compound	symmetry	system	method	remark	result	experiment
TiCoNiAl intermetallic	P4mm, No. 99	-	MACE-MPA-0 (machine-learned potential)	-	G_VRH 63.82 GPa; isotropic Young's modulus in the Voigt–Reuss–Hill (VRH) scheme 169.7 GPa; elastic constant C11 204.6 GPa; elastic constant C12 156.5 GPa; elastic constant C13 130.3 GPa; elastic constant C33 253.5 GPa	-
lithium scandate (LiScO2)	P41212, No. 92	(0 0 1) surface plane, 8.2 Å thick film	hybrid DFT (HSE06)	-	computed E_g (direct) 4.581 eV	-
zirconium mononitride (ZrN)	P63/mmc, No. 194	-	DFT (r2SCAN)	doubtful: it includes the strain energy of another functional's geometry	enthalpy of formation -1.9 eV/atom	ZrN (Fm-3m): formation enthalpy = -365.3 kJ/mol (298.15 K)
2H-lead(II) iodide	-	neutral I vacancy defect, biaxially strained by -3% in the (0001) plane, cell of 27 atoms	DFT (PBE)	-	total spin magnetic moment of the cell 0.999 μB; max. atomic spin moment m_s 0.070 μB	-
SnCdTe2 (tin cadmium telluride)	R-3m, No. 166	(11-20) surface plane, 6.5 Å thick film	PET-MAD-S 1.6 (machine-learned potential)	-	surface energy σ 0.4 J/m²	-
SnBiSbTe4	R3m, No. 160	nanosheet, number of layers: 2	rVV10	-	computed E_g (direct) 0.434 eV	-
Ti3ZrCrN5	Cm	-	DFT (PBEsol)	-	enthalpy of formation -1.6 eV/atom	-
CeFeCoGe2	I-4m2	(100) surface, 8.0 Å film	DFT (PBEsol)	doubtful	E_vac − E_F 3.9 eV	-
Zn5S3SeTe	Imm2, No. 44	(1 0 0) surface plane, 4.0 Å thick film	DFT (PBE)	-	avg. NN distance r_NN 2.319 Å; slab thickness between the outermost nuclei 5.631 Å; minimum interatomic distance 2.258 Å	-
zinc-blende aluminium phosphide	F-43m, No. 216	-	r2SCAN+rVV10	-	mean atomic volume 20 A^3/atom	-
SrAu2O4 (strontium gold oxide)	I41/a, No. 88	-	MACE-MPA-0 (machine-learned potential)	-	mean atomic volume 15 A^3/atom	volume = 13.88 Å³/atom (diffraction)
ScIn3N4 (scandium indium nitride)	Pm-3m, No. 221	Hg on the Sc site, 1 out of 4	DFT (PBE)	-	computed energy gap between occupied and unoccupied states 0.000 eV	-
La3LuO6 (lanthanum lutetium oxide)	Cm, No. 8	(0 1 0) surface plane, 3.8 Å thick film	DFT (r2SCAN)	-	avg. NN distance r_NN 2.205 Å; slab thickness between the outermost nuclei 3.295 Å; minimum interatomic distance 2.062 Å	-
CdI2-type germanium diiodide	P-3m1, No. 164	nanosheet, number of layers: 4	rSCAN	-	computed VBM–CBM gap 2.3 eV	bulk GeI2 (P-3m1): band gap = 2.59 eV (optical measurement)
InGaTe2	Pm	-	PBE+D3(BJ)	doubtful: the gap is so narrow that the bands may be crossed or inverted	computed E_g (direct) 0.198 eV	-
Y2Al4InGaN8	C2/m, No. 12	-	DFT (PBEsol)	-	avg. distance from In to its 6 NNs 2.291 Å; avg. distance from Ga to its 6 NNs 2.234 Å	-
GeSi9C2	Cm, No. 8	In on the Si site (site 4 of 9), 1 out of 18	DFT (r2SCAN)	-	unit-cell parameter a 19.18 Å; unit-cell parameter b 3.563 Å; lattice parameter c 6.315 Å; average distance from the dopant site to its nearest neighbor 2.175 Å; relative change in volume per atom 2.204 %	-
C14 TaCo2	P63/mmc	(10-10) surface, 4.1 Å film	r2SCAN+rVV10	-	net magnetization 0.9 Bohr magnetons per atom	-
tungsten telluride (WTe2)	-	P on the Te site in a sheet, 1 out of 24	DFT (PBE)	doubtful: the moment doesn't fit the electron count, so bands are partly filled on this k-mesh	total spin magnetic moment of the cell 0.847 μB; max. atomic spin moment m_s 0.233 μB	-
L11 NiCu	R-3m	(11-20) surface, 3.7 Å film	BLYP	doubtful: it includes the strain energy of another functional's geometry	surface energy σ 1.7 J/m²	-
InGaNSb	P3m1, No. 156	-	DFT (PBEsol)	-	enthalpy of formation 0.1 eV/atom	-
magnesium orthostannate (Mg2SnO4)	Pbam, No. 55	-	DFT (PBEsol)	-	mean atomic volume 11 A^3/atom	-
ZrHf3O8 (zirconium hafnium oxide)	Pmmm, No. 47	neutral O vacancy defect (site 1 of 4), relative to the pure elements, supercell of 24 atoms	SevenNet-l3i5+D3(BJ) (machine-learned potential)	-	defect formation energy 7.0 eV	-
PtPdCu2 intermetallic	C2/m, No. 12	(0 1 0) surface plane, 8.2 Å thick film	SevenNet-l3i5 (machine-learned potential)	-	surface energy σ 1.6 J/m²	-